Computed values

Compound & Space group & Case & Functional & Remark & Result & lab value \\
\hline
cubic magnesium peroxide & - & under biaxial strain of -1% in the (001) plane & GW (G0W0@HSE06) & - & calculated E$_g$ (direct) 8.601 eV & MgO2 (Pa-3): optical gap = 4.41 eV (nanostructure, UV-Vis absorption) \\
trigonal LaTiTaO$_6$ & P$\bar{3}$1c & - & DFT (r2SCAN) & - & cell volume per atom 13.5 Å^3/atom & - \\
orthorhombic Mg$_2$Zn$_2$STe$_3$ & Pmm2 & - & DFT (r2SCAN) & - & cell volume per atom 28.4 Å^3/atom & - \\
Hf2N & Pnnm & - & DFT (LDA) & - & DOS within ~0.2 eV of E$_F$ 0.446 states/eV per atom & - \\
tetragonal MgAg$_2$SnSe$_4$ & I$\bar{4}$2m & under biaxial strain of +1% in the (100) plane & DFT (r2SCAN) & without LO-TO splitting & maximum zone-center phonon frequency (no LO-TO splitting) 281 1/cm & - \\
triclinic As$_4$S$_3$O & P1 & under biaxial strain of -3% in the (001) plane & rVV10 & - & cell volume per atom 21.9 Å^3/atom & - \\
luzonite-type InGa$_3$N$_4$ & - & - & DFT (r2SCAN) & - & cell volume per atom 12.4 Å^3/atom & - \\
W3Ti & Fm-3m & - & DFT-PBEsol & - & cell volume per atom 15.5 Å^3/atom & - \\